tetragonal scheelite BiVO4 (space group I41/a), Mn substituting for V, 1 in 4
functional: DFT (r2SCAN)
net spin magnetisation per cell: 2 μB
maximum atom-resolved spin moment: 1.567 μB

TiRu2Ni2Al3 (space group Amm2, #38)
functional: r²SCAN+rVV10
average DOS within approximately ±0.4 eV of the Fermi level: 0.432 states/eV per atom

TiMo3Te8 (space group Pmm2, #25), neutral Mo-on-Te antisite defect (Mo_Te) (site 4 of 4), supercell of 24 atoms
functional: r²SCAN+rVV10
average DOS within approximately ±0.4 eV of the Fermi level: 0.519 states/eV per atom

PbGeI4 (space group C2/m), sheet, 2 layers
functional: hybrid DFT (HSE06)
conduction-band effective mass: 0.25 m₀

GdFe2B2 (space group I4/mmm), (100) surface, 3.6 Å film
functional: PBEsol+DMFT
largest local d moment surviving at long times in the paramagnet: 1.569 μB
largest instantaneous d-shell magnetic moment: 2.226 μB
mass enhancement factor: 3.533

delta-WN (space group P-6m2), Re substituting for W, 1 in 18
functional: r²SCAN+SOC
remark: doubtful: it includes the strain energy of another functional's geometry
substitutional energy: 0.70 eV

Ni3In4 (space group C2/m), (110) surface, 11.6 Å film
functional: DFT-PBEsol
work function φ: 4.19 eV

Ag2HgSiS3Se(010) slab (space group Cm, #8), slab thickness = 3.9 Å
functional: hybrid DFT (HSE06)
calculated Eg (direct): 1.788 eV

TiTe (space group P4/nmm), neutral Ti interstitial, 32-atom cell, Te-rich
functional: r²SCAN+D3(BJ)
energy of formation: 3.58 eV

Zr4IrPt7Ag4 (space group Immm, #71), middle dopant pair
functional: MS-B86bl
average DOS within approximately ±0.4 eV of the Fermi level: 0.368 states/eV per atom

MgCoO3(0001) slab (space group R-3, #148), slab thickness = 9.0 Å
functional: DFT (r2SCAN)
maximum atom-resolved spin moment: 0.688 μB

ordered Mg0.5Hg0.5Se (space group Pmn21, #31)
functional: hybrid DFT (HSE06)
calculated widest gap in the density of states around EF: 1.308 eV
calculated highest occupied to lowest unoccupied eigenvalue gap: 1.308 eV

Cu2CdSiS4 (space group Pmn21), Pt substituting for Si, 1 in 4
functional: optPBE-vdW
calculated widest gap in the density of states around EF: 0.591 eV
calculated highest occupied to lowest unoccupied eigenvalue gap: 0.000 eV
experimental value: undoped Cu2CdSiS4 (Pmn21): optical gap 2.52 eV (at an unstated temperature, by diffuse reflectance spectroscopy)

ordered La4SbSe0.5S2.5 (space group Fmmm, #69)
functional: DFT (r2SCAN)
mean atomic volume: 28.4 A^3/atom

Y4Ge7 (space group P21, #4), neutral Ge-site vacancy (V_Ge) (site 4 of 4), supercell of 44 atoms
functional: hybrid DFT (HSE06)
calculated highest occupied to lowest unoccupied eigenvalue gap: 0.000 eV

Ce2Ru2Al, thin (010)-oriented layer, ~10 Å thick, outermost Ce replaced by La
functional: hybrid DFT (HSE06)
average DOS within approximately ±0.2 eV of the Fermi level: 0.547 states/eV per atom